Relaxed structures from a DFT study of interstitial Ag in ZrSiO4 (I41/amd)

They can include metastable forms and reference structures, such as a clean host or a free molecule. Learned potentials proposed many of the starting structures, and made any amorphous part.

A periodic cell (AgO64Si16Zr16, charge +2, atomic moments summing to 0.9 μB), relaxed in r2SCAN:
97
Lattice="6.6226 -6.6226 5.988 6.6226 6.6226 5.988 -6.6226 -6.6226 5.988" pbc="T T T"
Ag 1.644 0.236 1.501
O -1.236 -1.722 2.652
O 1.211 -1.706 2.653
Si -0.023 -1.663 3.734
Zr 3.361 1.708 3.774
O 3.281 -0.428 4.092
O 3.337 -2.872 4.164
O 0.015 -2.864 4.813
O -0.029 -0.404 4.758
Zr 0.038 -4.953 5.206
Si 3.296 -1.62 5.215
O 4.509 -4.95 5.634
O -2.027 -4.816 5.562
O 2.083 1.656 5.614
O 2.091 -4.962 5.65
O -4.488 -4.931 5.736
O 4.515 1.668 5.65
O 2.076 -1.626 6.284
O 4.521 -1.603 6.28
Si 3.3 -4.952 6.731
Si -3.142 -4.814 6.684
Zr -0.009 -1.644 6.73
Zr 6.611 -1.618 6.716
Si 3.281 1.664 6.717
Zr 6.488 4.83 6.692
O -0.029 -6.171 7.14
O 6.535 -3.704 7.106
O 6.625 0.433 7.134
O 6.613 2.841 7.125
O 6.268 -6.133 7.229
O -0.007 -3.726 7.159
O -2.977 -6.134 7.717
O 3.318 -6.17 7.803
O -3.249 -3.707 7.834
O 3.298 -3.726 7.787
O 3.284 0.451 7.794
O 3.277 2.887 7.784
Zr 3.285 -8.261 8.234
Si -0.01 -4.953 8.213
Zr 3.298 -1.642 8.213
Si 6.621 1.633 8.215
Zr -3.198 -8.418 8.252
Si 6.424 -4.809 8.257
O -1.194 -8.296 8.649
O 1.225 -8.247 8.638
O 5.386 -1.656 8.646
O 7.829 -1.649 8.64
O -1.231 -1.605 8.664
O 1.213 -1.623 8.659
O 7.777 -4.925 9.2
O 1.198 -4.964 9.294
O -1.218 -4.949 9.311
O 5.397 1.655 9.259
O 7.842 1.663 9.282
O 5.315 -4.813 9.383
Si 0.028 -8.266 9.717
Zr 3.25 -4.953 9.739
Si -0.006 -1.62 9.728
Si 6.611 -1.647 9.715
Zr 9.917 1.64 9.733
Zr 3.323 1.672 9.677
O 3.27 -9.489 10.139
O 3.313 -7.046 10.146
O 3.265 -2.862 10.135
O 9.898 -2.865 10.153
O 3.324 -0.403 10.181
O 9.915 -0.424 10.152
O 0.014 -9.488 10.777
O -0.003 -7.047 10.779
O -0.042 -2.871 10.78
O 6.645 -2.868 10.791
O 6.599 -0.426 10.787
O 0.006 -0.429 10.852
Zr -0.067 -11.539 11.169
Si 3.302 -8.268 11.216
Zr -0.004 -4.983 11.2
Si 3.312 -1.658 11.21
Si 9.885 -1.643 11.214
Zr 6.588 -4.952 11.255
O 2.07 -4.961 11.651
O 4.515 -4.969 11.672
O 2.084 -8.272 12.291
O 4.525 -8.276 12.286
O 2.078 -1.684 12.294
O 4.525 -1.724 12.291
O 11.106 -1.674 12.282
O 8.687 -1.624 12.293
Si 3.291 -4.992 12.717
Zr 6.627 -1.64 12.698
O 6.626 -6.172 13.135
O 6.634 -3.737 13.147
O 3.287 -6.191 13.798
O 3.298 -3.782 13.805
Zr 3.301 -8.242 14.214
Si 6.629 -4.959 14.214
O 5.396 -4.956 15.281
O 7.829 -4.968 15.315

A periodic cell (AgO64Si16Zr16, atomic moments summing to 0.8 μB), relaxed in r2SCAN:
97
Lattice="6.6226 -6.6226 5.988 6.6226 6.6226 5.988 -6.6226 -6.6226 5.988" pbc="T T T"
Ag 1.545 0.02 1.94
O -1.21 -1.661 2.67
O 1.231 -2.098 2.782
Si -0.003 -1.734 3.759
Zr 3.366 1.704 3.755
O 3.286 -0.415 4.138
O 3.414 -2.875 4.183
O 0.055 -0.432 4.746
O -0.111 -2.879 4.895
Zr 0.005 -4.959 5.24
Si 3.318 -1.629 5.223
O -2.074 -4.87 5.6
O 4.492 -4.924 5.612
O 2.093 1.669 5.635
O -4.522 -4.974 5.722
O 2.076 -4.948 5.665
O 4.522 1.655 5.659
O 2.09 -1.667 6.286
O 4.533 -1.584 6.302
Si 3.304 -4.95 6.724
Si -3.227 -4.897 6.719
Zr 0.002 -1.644 6.741
Zr 6.629 -1.59 6.714
Si 3.296 1.665 6.73
Zr 6.566 4.882 6.72
O 6.235 -5.99 7.148
O 6.566 -3.618 7.131
O 6.578 2.834 7.117
O -0.01 -6.163 7.161
O -0.005 -3.724 7.19
O 6.644 0.445 7.161
O 3.305 -6.165 7.802
O -2.95 -6.105 7.784
O -3.297 -3.704 7.812
O 3.32 -3.727 7.783
O 3.289 0.449 7.805
O 3.3 2.887 7.797
Zr -3.21 -8.397 8.231
Zr 3.324 -8.262 8.227
Si -0.003 -4.951 8.238
Si 6.457 -4.769 8.237
Zr 3.32 -1.645 8.223
Si 6.623 1.659 8.233
O -1.158 -8.262 8.642
O 1.26 -8.247 8.653
O -1.212 -1.604 8.669
O 1.23 -1.625 8.656
O 5.404 -1.623 8.661
O 7.848 -1.628 8.663
O 1.221 -4.965 9.299
O -1.194 -4.914 9.345
O 7.761 -4.777 9.274
O 5.395 1.66 9.282
O 7.834 1.66 9.313
O 5.336 -4.827 9.374
Si 0.046 -8.256 9.72
Zr 3.277 -4.959 9.734
Si 0.016 -1.618 9.735
Si 6.625 -1.633 9.73
Zr 3.311 1.662 9.723
Zr 9.927 1.659 9.73
O 3.332 -7.048 10.15
O 3.337 -2.875 10.109
O 3.308 -9.488 10.15
O 9.943 -2.857 10.16
O 3.315 -0.431 10.182
O 9.927 -0.418 10.159
O 0.023 -9.477 10.779
O 0.018 -7.031 10.784
O -0.004 -2.871 10.769
O 6.631 -2.848 10.812
O 0.033 -0.419 10.836
O 6.615 -0.416 10.804
Zr -0.039 -11.551 11.215
Si 3.321 -8.267 11.223
Zr 0.004 -4.95 11.224
Zr 6.612 -4.946 11.231
Si 3.328 -1.69 11.216
Si 9.917 -1.635 11.226
O 2.092 -4.967 11.648
O 4.534 -4.993 11.671
O 2.095 -8.264 12.286
O 4.532 -8.245 12.305
O 2.119 -1.835 12.27
O 4.562 -1.702 12.276
O 8.701 -1.637 12.291
O 11.122 -1.641 12.301
Si 3.309 -5.002 12.721
Zr 6.636 -1.638 12.718
O 6.643 -6.174 13.132
O 6.638 -3.739 13.15
O 3.283 -6.211 13.794
O 3.34 -3.813 13.815
Zr 3.312 -8.256 14.226
Si 6.636 -4.963 14.217
O 5.412 -4.983 15.285
O 7.846 -4.959 15.302

A periodic cell (AgO64Si16Zr16, charge -2, atomic moments summing to 0.8 μB), relaxed in r2SCAN:
97
Lattice="6.6226 -6.6226 5.988 6.6226 6.6226 5.988 -6.6226 -6.6226 5.988" pbc="T T T"
O 1.159 -2.016 2.679
O -1.25 -1.655 2.692
Si -0.002 -1.73 3.746
Zr 3.285 1.703 3.749
O 3.225 -2.791 4.119
O 3.252 -0.374 4.173
O 0.068 -0.471 4.778
O -0.028 -2.899 4.877
Si 3.299 -1.616 5.225
Zr 0.177 -4.978 5.286
O 4.494 -4.5 5.387
O -1.923 -4.874 5.636
O -4.349 -4.814 5.635
O 2.25 -5.057 5.722
O 2.11 1.682 5.677
O 4.536 1.658 5.669
O 2.11 -1.672 6.336
O 4.542 -1.614 6.273
Si -3.111 -4.822 6.708
Zr 0.02 -1.651 6.742
Zr 6.642 -1.672 6.74
Zr 6.487 4.828 6.741
Si 3.65 -5.047 6.753
Si 3.324 1.654 6.75
O 5.285 -5.729 7.061
O 6.615 2.795 7.134
O 0.036 -6.182 7.197
O 0.074 -3.736 7.203
O 6.621 -3.67 7.21
O 6.673 0.4 7.171
Ag -5.211 -6.437 7.261
O -3.048 -6.064 7.775
O 3.458 -3.778 7.814
O -3.217 -3.657 7.821
O 3.329 0.42 7.804
O 3.317 2.873 7.82
O 3.1 -6.196 7.881
Zr -3.323 -8.302 8.233
Si 6.467 -5.033 8.156
Zr 3.337 -1.693 8.222
Si 6.651 1.61 8.247
Zr 3.274 -8.239 8.258
Si 0.022 -4.959 8.262
O -1.2 -8.26 8.673
O 1.223 -8.299 8.668
O -1.195 -1.62 8.655
O 1.244 -1.644 8.711
O 5.414 -1.62 8.662
O 7.862 -1.628 8.702
O -1.206 -4.943 9.326
O 5.426 1.64 9.283
O 7.864 1.633 9.329
O 5.41 -4.964 9.421
O 1.214 -4.924 9.354
O 7.799 -4.81 9.351
Si 0.01 -8.273 9.737
Zr 3.312 -4.976 9.727
Si 6.623 -1.642 9.747
Zr 3.357 1.671 9.73
Zr 9.965 1.724 9.715
Si -0.001 -1.63 9.757
O 3.346 -9.468 10.148
O 3.361 -2.881 10.121
O 3.299 -7.047 10.195
O 9.932 -2.846 10.167
O 3.33 -0.43 10.182
O 9.981 -0.406 10.18
O 0.063 -9.472 10.813
O 0.022 -7.044 10.793
O -0.065 -2.884 10.792
O 6.583 -2.845 10.832
O 6.622 -0.42 10.819
O -0.057 -0.443 10.865
Si 3.327 -8.274 11.245
Zr 0.003 -4.984 11.224
Zr 6.646 -4.957 11.199
Si 3.328 -1.685 11.209
Si 9.882 -1.633 11.233
Zr -0.078 -11.55 11.289
O 2.099 -4.954 11.651
O 4.547 -4.984 11.68
O 2.078 -1.807 12.226
O 2.114 -8.281 12.319
O 4.557 -8.255 12.3
O 4.531 -1.665 12.294
O 8.659 -1.651 12.285
O 11.069 -1.687 12.332
Si 3.317 -4.976 12.722
Zr 6.599 -1.661 12.747
O 6.707 -6.199 13.123
O 6.655 -3.752 13.16
O 3.29 -6.204 13.775
O 3.317 -3.775 13.797
Zr 3.324 -8.228 14.247
Si 6.676 -4.991 14.216
O 5.413 -5.046 15.21
O 7.875 -4.988 15.308
